compound, space group, case, observed, theory, remark, highest-frequency Γ mode without LO–TO splitting [cm⁻¹]
full-Heusler MnCo2Al, -, -, -, r2SCAN meta-GGA, without LO-TO splitting, 356
La3CoSn, No. 221, "+1.6% (111) biaxial strain, out-of-plane dimension fixed", -, HSE06 hybrid DFT, without LO-TO splitting, 119
Cs2LiInF6, P-3m1, +2.25% shear strain between [11-20] and [0001], -, vdW-DF-cx, without LO-TO splitting, 539
delta′-niobium nitride, No. 194, -, -, HSE06 hybrid DFT, without LO-TO splitting, 693
fluorite-type PtSn2, -, -1.2% biaxial strain parallel to (110), -, DFT (PBEsol), without LO-TO splitting, 150
hafnium disulfide, No. 166, at 1 GPa, "HfS2 (1T, P-3m1) at ambient pressure: highest zone-centre phonon = 340.2 cm⁻¹ (300 K, Raman scattering)", r2SCAN+D3(BJ), without LO-TO splitting, 345
HfWS2Se2, No. 12, -, -, rVV10, without LO-TO splitting, 316
Mg2Zn3Se4Te, No. 44, -, -, DFT (PBEsol), without LO-TO splitting, 328
MgHfO3, R32, -, -, r2SCAN meta-GGA, without LO-TO splitting, 768
Au2AgAl, No. 12, constrained to the Au2AgZn lattice, -, SevenNet-0 (machine-learned potential), doubtful: it relaxed to a cell whose proportions differ from the given one's by over 8%; without LO-TO splitting, 211
SrMgNI, P-6m2, -, -, PET-OMat-S (machine-learned potential), without LO-TO splitting, 453
CoPt5, No. 189, -, -, EAM (force field), without LO-TO splitting, 190
A15 Ta3Au, No. 223, -, -, PET-OMAD-S (machine-learned potential), without LO-TO splitting, 231
AgSn2, Fm-3m, -1.6% biaxial strain in the (111) plane, -, HSEsol, without LO-TO splitting, 127
Nb2PdSi2, No. 71, +0.75% uniaxial deformation along [100], -, PET-OMat-S (machine-learned potential), without LO-TO splitting, 465
9R perovskite barium metasilicate, -, "+2.4% (11-20) biaxial strain, out-of-plane dimension fixed", -, DFT (PBEsol), without LO-TO splitting, 751
Ta5Hg, No. 123, -, -, rev-vdW-DF2, without LO-TO splitting, 153
GaAl4AsSb4, No. 160, -, -, PET-MAD-S 1.6 (machine-learned potential), without LO-TO splitting, 358
Ag2Au, No. 139, constrained to the Pd2Au lattice, -, DFT (PBEsol), without LO-TO splitting, 203
HfPd6Zn, No. 123, -, -, r2SCAN meta-GGA, without LO-TO splitting, 208
MoPt2, No. 71, +1.6% biaxial strain parallel to (100), -, HSE06 hybrid DFT, without LO-TO splitting, 172
h-BN, P63/mmc, +0.75% uniaxial strain along [1-100], "unstrained BN (hexagonal, AA' stacking, P63/mmc): highest zone-centre phonon = 1366 cm⁻¹ (Raman spectroscopy)", GFN1-xTB (tight binding), without LO-TO splitting, 1244
ZrNb2ReS8, No. 156, +1.6% biaxial strain parallel to (0001), -, rVV10, without LO-TO splitting, 381
C15 NbCo2, No. 227, +2% uniaxial deformation along [111], -, SevenNet-0 (machine-learned potential), without LO-TO splitting, 295
AuCd, No. 62, constrained to the AuGa lattice, -, MACE-MPA-0 (machine-learned potential), without LO-TO splitting, 186
IrPtCu2Al4, No. 35, -, -, PET-OMat-S (machine-learned potential), without LO-TO splitting, 450
copper(III) fluoride, No. 167, +2.4% biaxial strain parallel to (10-10), -, r2SCAN meta-GGA, without LO-TO splitting, 572
SrRuZn, No. 187, -, -, HSE06 hybrid DFT, without LO-TO splitting, 214
In2Ga2AsP2Sb, P2, -, -, MACE-MPA-0 (machine-learned potential), without LO-TO splitting, 307
CsCl-type CoFe, -, -2% biaxial strain parallel to (111), -, PET-OMat-S (machine-learned potential), without LO-TO splitting, 258
LaPtGe2Al, No. 107, -, -, SevenNet-l3i5 (machine-learned potential), without LO-TO splitting, 340
Sr2NiCuSb2, No. 187, +1.2% biaxial strain parallel to (0001), -, MACE-MPA-0 (machine-learned potential), without LO-TO splitting, 163